Zn3STe2 [Cm] was studied in PET-MAD-S 1.6 (machine-learned potential), where its bulk elastic modulus equals 54 GPa.
Within MACE-MPA-0 (machine-learned potential), In$_2$GaAl$_2$As$_5$ [Cm] is found to have a bulk elastic modulus of 63 GPa.
In experiments on GaAs (F-43m), the bulk modulus is 75.5 GPa. Within GFN1-xTB (tight binding), zinc-blende gallium arsenide is found to have a bulk elastic modulus of 56 GPa.
Co$_2$Ni$_2$SiGe [Pm] was studied in MACE-MPA-0 (machine-learned potential), where its bulk elastic modulus equals 192 GPa.
Pb7S6Se [C2/m] was studied in PET-OMAD-S (machine-learned potential), where its bulk elastic modulus equals 53 GPa.
Within DFT (PBEsol), SnC$_2$SiO$_8$ [Imm2] is found to have a bulk elastic modulus of 98 GPa.
Al$_2$B$_2$P$_3$N [Fmm2] was studied in PET-OMat-S (machine-learned potential), where its bulk elastic modulus equals 134 GPa.
Within PET-OMat-S (machine-learned potential), Cs$_2$SnPbI$_6$ [Pmn2$_1$] is found to have a bulk elastic modulus of 9 GPa.
Within MACE-MPA-0 (machine-learned potential), NaLiTaNbO$_6$ [R3] is found to have a bulk elastic modulus of 74 GPa.
Within MACE-MPA-0 (machine-learned potential), Pt$_2$CoNi$_5$ [Immm] is found to have a bulk elastic modulus of 219 GPa.
Sr2TeSe [P4/mmm] was studied in DFT (PBEsol), where its bulk elastic modulus equals 40 GPa.
Within PET-MAD-S 1.6 (machine-learned potential), SnSi$_3$C$_2$Ge$_2$ [Pm] is found to have a bulk elastic modulus of 110 GPa.
Within MACE-MPA-0 (machine-learned potential), Al$_2$NP [R$\bar{3}$m] is found to have a bulk elastic modulus of 115 GPa.
InGaSc$_2$O$_6$ [Cm] was studied in MACE-MPA-0 (machine-learned potential), where its bulk elastic modulus equals 121 GPa.
Within PET-OMAD-S (machine-learned potential), CdZn5TeS2Se3 [Cm] is found to have a bulk elastic modulus of 61 GPa.
Mg$_2$HgZn$_2$Te$_5$ [R3m] was studied in DFT (PBE), where its bulk elastic modulus equals 37 GPa.
Within PET-MAD-S 1.6+D3(BJ) (machine-learned potential), Mg$_2$Cd$_2$S$_2$TeSe [Pm] is found to have a bulk elastic modulus of 50 GPa.
Within EAM (force field), NiAgAl$_2$ [C2/m] (remark: doubtful: it relaxed to a cell whose proportions differ from the given one's by over 8%) is found to have a bulk elastic modulus of 120 GPa.
Within DFT (PBEsol), ZnSnO3 [C2/m] is found to have a bulk elastic modulus of 122 GPa.
As measured, GeTe (R3m) has a bulk modulus of 38.7 GPa (rhombohedral, ceramic, 300 K, derived from ultrasonic sound velocities). Within DFT (PBEsol), alpha-GeTe [R3m] is found to have a bulk elastic modulus of 42 GPa.
Tl2TiF6 [P-3m1] was studied in DFT (PBE), where its bulk elastic modulus equals 24 GPa.
Within PET-OMat-S (machine-learned potential), W$_5$Re$_2$ [C2/m] is found to have a bulk elastic modulus of 304 GPa.
Within GFN1-xTB (tight binding), Si$_5$Ge$_4$Sn [R3m] is found to have a bulk elastic modulus of 74 GPa.
In$_2$Ga$_4$N$_3$As$_3$ [Cm] was studied in PET-MAD-S 1.6 (machine-learned potential), where its bulk elastic modulus equals 65 GPa.
Within SevenNet-l3i5 (machine-learned potential), CoAgAs$_2$ [P$\bar{3}$m1] is found to have a bulk elastic modulus of 99 GPa.
Sn2Ge3Si7 [Cm] was studied in SevenNet-l3i5 (machine-learned potential), where its bulk elastic modulus equals 64 GPa.
Within MACE-MPA-0 (machine-learned potential), In$_2$Ga$_6$P$_6$SbAs [P1] is found to have a bulk elastic modulus of 70 GPa.
Within MACE-MPA-0 (machine-learned potential), Cd$_4$HgTe$_5$ [R3m] is found to have a bulk elastic modulus of 34 GPa.
Within MACE-MPA-0+D3(BJ) (machine-learned potential), In$_4$Se$_3$S [Cm] is found to have a bulk elastic modulus of 29 GPa.
BiSbSTe$_2$ [R3m] was studied in PET-OMat-S+D3(BJ) (machine-learned potential), where its bulk elastic modulus equals 39 GPa.
TiSnSe$_4$ [Imma] was studied in MACE-MPA-0 (machine-learned potential), where its bulk elastic modulus equals 27 GPa.
When HfGeO4 (I41/a) is measured, the bulk modulus is 242 GPa (high-pressure angle-dispersive powder X-ray diffraction). HfGeO4 [Fmmm] was studied in MACE-MPA-0 (machine-learned potential), where its bulk elastic modulus equals 77 GPa.